DFT results

- rhombohedral RbPdF3 in R-3m, no. 166: DFT-HSE06 volume 18 Å³/atom
- cubic Y4RuCd in F-43m, no. 216: DFT-r2SCAN volume 26 Å³/atom
- rhombohedral SiB4O8 in R3, no. 146: DFT-r2SCAN volume 21 Å³/atom
- K3Hg11 in Immm: DFT-r2SCAN volume 29 Å³/atom [experimental value: volume = 27.21 Å³/atom (diffraction)]
- AgTiO2F in I212121: HSE06+D3 volume 11 Å³/atom
- monoclinic iron(III) chloride in Cm, no. 8: r2SCAN+rVV10 volume 24 Å³/atom [experimental value: FeCl3 (R-3): volume = 23.12 Å³/atom (diffraction)]
- Bi3Se4Br in P21/m: r2SCAN+rVV10 volume 30 Å³/atom
- tetragonal KAu5S4 in I4/m, no. 87: HSEsol volume 27 Å³/atom